[PET-OMat-S+D3(BJ) (machine-learned potential)] C12H8AuN5O3 in C2, -0.75% biaxial strain in the (001) plane: atomic volume = 11 Å3/atom
[PBEsol] CuNi₂InSb in P3m1: atomic volume = 16 Å3/atom
[MACE-MPA-0 (machine-learned potential)] CsCaSbCl₆ in P312, +1% biaxial strain parallel to (0001): atomic volume = 40 Å3/atom
[PBEsol] TaIr₂ in Cmmm, under uniaxial strain of -4.5% in the [100] direction: atomic volume = 15 Å3/atom
[r2SCAN] Sn₂Ge₂Si₃ in R3m, +0.8% biaxial strain parallel to (0001): atomic volume = 25 Å3/atom
[MACE-MPA-0 (machine-learned potential)] Ti₂RhNi₈ in C2/m: atomic volume = 12 Å3/atom
[r2SCAN+rVV10] TaPt₂S₃Se₃ in Cm: atomic volume = 21 Å3/atom
[r2SCAN] ilmenite NiTiO₃, R3̄ configuration, 25% heteroatomic pairs: atomic volume = 10 Å3/atom [experiment: NiTiO3 (R-3): volume 10.08 Å³/atom (diffraction)]
[r2SCAN+D3(BJ)] C₆H₄BrNO₃ in P2₁/c, at a pressure of 3 GPa: atomic volume = 10 Å3/atom [experiment: C6H4BrNO3 (P21/c) at ambient pressure: volume 12.58 Å³/atom (293 K, diffraction)]
[rev-vdW-DF2] In2Ga4Te3S3 in Cm: atomic volume = 27 Å3/atom
[PET-OMat-S+D3(BJ) (machine-learned potential)] Ga4Se3S in Cm, Cm order with 44% unlike pairs: atomic volume = 24 Å3/atom
[rev-vdW-DF2] Sn₃Zr₂SSe₉ in P3m1: atomic volume = 26 Å3/atom
[HSE06] Ti₂Te in P6₃/mmc: atomic volume = 20 Å3/atom
[r2SCAN+D3(BJ)] VPd₆In in P4/mmm, at a pressure of 5 GPa: atomic volume = 15 Å3/atom
[r2SCAN] In₃Ga₂BSb₆ in P3m1: atomic volume = 30 Å3/atom
[PET-OMat-S (machine-learned potential)] ScAuSe₂ in R3̄m: atomic volume = 22 Å3/atom
[PET-OMat-S+D3(BJ) (machine-learned potential)] tellurite (TeO₂), under uniaxial strain of +0.8% in the [001] direction: atomic volume = 15 Å3/atom [experiment: unstrained TeO2 (Pbca): volume 15.36 Å³/atom (diffraction)]
[PBEsol] cubic perovskite BaNbO3 in Pm-3m, +0.5% biaxial strain in the (111) plane: atomic volume = 14 Å3/atom [experiment: unstrained BaNbO3 (Pm-3m): volume 13.18 Å³/atom (diffraction)]
[vdW-DF2] scheelite-type SrMoO₄, at a pressure of 16 GPa: atomic volume = 13 Å3/atom [experiment: SrMoO4 (I41/a) at ambient pressure: volume 14.71 Å³/atom (diffraction)]
[r2SCAN-L] YPd₂Al in P6₃/mmc, -1% biaxial strain parallel to (0001): atomic volume = 19 Å3/atom
[r2SCAN] PdIn2F5 in P4/mmm: atomic volume = 19 Å3/atom
[PET-OMAD-S+D3(BJ) (machine-learned potential)] In3PAs2 in Imm2, -0.8% biaxial strain in the (001) plane: atomic volume = 26 Å3/atom
[r2SCAN+SOC] PtAg3 in Pm-3m: atomic volume = 17 Å3/atom
[r2SCAN] Hf₅Ta in P6̄2m: atomic volume = 22 Å3/atom